Al3InGa4Sb8 (P1) | r²SCAN (remark: doubtful: it includes the strain energy of another functional's geometry) | E_f: -0.22 eV/atom
Nb2VN3 (Pmn21), (100) face, 4.4 Å film | GGA-PBEsol | WF: 3.62 eV
Ni3Sn4 (C2/m), (110) face, 7.7 Å film | r²SCAN | WF: 4.58 eV
Ga2NAs (P3m1), oxygen at the nitrogen position (site 2 of 3), 16.7% O | PBE+D3 | density of electronic states g(E) within roughly 0.4 eV on either side of the Fermi level: 0.142 states/eV per atom
L11 NiCu, (10-10) face, 5.7 Å film | vdW-DF-C09 | WF: 4.86 eV
2H-copper aluminum oxide, neutral vacant aluminum site, 32-atom cell | GGA-PBEsol | largest local spin magnetic moment μ_spin: 0.240 μB
TiSe2, sheet | r²SCAN | WF: 5.41 eV
In4GaAlAs6 (P1), neutral Al interstitial, 24-atom cell, from the pure elements | PET-OMAD-S (machine-learned potential) | defect formation energy: 1.45 eV
SnSi4C5 (P3m1), boron at the silicon position (site 3 of 4), 1 in 12 | GGA-PBEsol | substitution energy: 2.50 eV
Hf5ZrCN5 (Cm) | GGA-PBEsol | density of electronic states g(E) within roughly 0.4 eV on either side of the Fermi level: 0.271 states/eV per atom | energy of mixing ΔE_mix (reference states: Hf6CN5 and Zr6CN5, both in space group C2/m): -4.489 meV atom⁻¹
WMoO6 (Imma) | PET-OMat-S (machine-learned potential) | mean atomic volume: 14.3 Å³/atom
BiSb3S3Te3, neutral sulfur antisite on the tellurium site (site 1 of 3) in a sheet, 20-atom cell, from the pure elements | LAK (remark: doubtful: it includes the strain energy of another functional's geometry) | defect formation energy: -0.38 eV
SrLaSn8 (Amm2) | GGA-PBEsol | calculated band gap Eg: 0.00 eV
CuSnO2 (P4/nmm), lithium at the copper position, 12.5% Li | GGA-PBEsol | a-axis lattice constant: 3.796 angstrom | c lattice constant: 8.857 angstrom | average distance from the dopant site to its 4 nearest neighbors: 1.988 angstrom | volumetric strain based on volume per atom: 0.750 %
w-boron nitride (P63mc), aluminum at the boron position, 1 in 24 | GGA-PBE | a-axis lattice constant: 2.580 angstrom | c lattice constant: 4.258 angstrom | average distance from the dopant site to its 4 nearest neighbors: 1.781 angstrom | volumetric strain based on volume per atom: 2.993 %
Fe4Ni (Fmmm), (010) face, 8.0 Å film | GGA-PBEsol | WF: 4.56 eV
NaLiNb2O6 (C2/c) | GGA-PBEsol | GH: 25.67 GPa | Young's modulus (Voigt–Reuss–Hill average): 69.53 GPa | maximum phonon frequency at Γ (simulation cell): 798.7 1/cm | isotropic Poisson ratio (VRH): 0.354 | polycrystalline longitudinal sound velocity: 5.365 km/s | transverse acoustic velocity vT in polycrystalline form: 2.548 km/s
CdSnTe2 (R-3m) | GGA-PBE | density of electronic states g(E) within roughly 0.2 eV on either side of the Fermi level: 0.260 states/eV per atom | mean Fermi speed: 5.717 10⁵ m/s
TaNb2CN2 (Imm2), (010) face, 4.4 Å film | r²SCAN | WF: 3.09 eV
2H-tantalum disulfide, two-dimensional (2D) nanosheet, 1 layer | PBE+D3(BJ) | energy of cleavage: 0.52 J/m^2
Ag9In2Sn (P2/m) | GGA-PBEsol | a-axis lattice constant: 5.925 angstrom | b lattice parameter: 4.073 angstrom | c lattice constant: 9.357 angstrom
Zn3CdCl6Br2 (P3m1) | PBE+D3(BJ) | electron effective mass m*: 0.36 m_e
L21 Co2FeAl, manganese at the iron position, 1 in 8 | GGA-PBEsol (remark: doubtful: the average over energy may be far from the value at the Fermi level itself, and can even change the other way) | spin polarisation near the Fermi level: 8.26 %
BiSbI6 (R3) | PBE+D3(BJ) | hole conductivity effective mass (directional harmonic mean): 1.361 m_e | GH: 6.98 GPa | Young's modulus (Voigt–Reuss–Hill average): 17.50 GPa | elastic modulus C11: 25.24 GPa | elastic modulus C12: 7.78 GPa
γ-indium monoselenide, two-dimensional (2D) nanosheet, 2 layers | PBE+D3(BJ) | conduction band minimum below the vacuum level: 4.60 eV [observed: InSe (layered, R3m): electron affinity 4.45 eV (few layers)]
W3MoS8 (Pmm2), neutral vacant tungsten site (site 3 of 3), 24-atom cell | rev-vdW-DF2 | mean radial shift ⟨Δr⟩ of the defect's first neighbours (negative if inward): 0.006 angstrom | maximum host-atom displacement: 0.079 angstrom
C54 TiGe2 (Fddd), (100) surface, 4.9 Å film | revPBE | calculated band gap Eg: 0.00 eV [observed: bulk TiGe2 (Fddd): band gap 0 eV (metallic, no gap)]
MnFe (P4/mmm) | GGA-PBEsol (remark: doubtful) | a-axis lattice constant: 2.434 angstrom | c lattice constant: 3.444 angstrom | mass per unit volume: 9.017 g cm⁻³ | ⟨dNN⟩: 2.434 angstrom | closest atom–atom distance: 2.434 angstrom
Ga3AsSb2 (Imm2), (010) face, 12.7 Å film | GGA-PBEsol | conduction band minimum below the vacuum level: 4.26 eV
MnFeTe2 (P-3m1), (10-10) surface, 14.4 Å film | LDA | WF: 4.88 eV
YScInN3 (Imm2), (010) face, 7.1 Å film | GGA-PBE | conduction band minimum below the vacuum level: 2.69 eV
SnPb3Se4 (Pm-3m) | GGA-PBE | maximum phonon frequency at Γ (simulation cell): 84.82 1/cm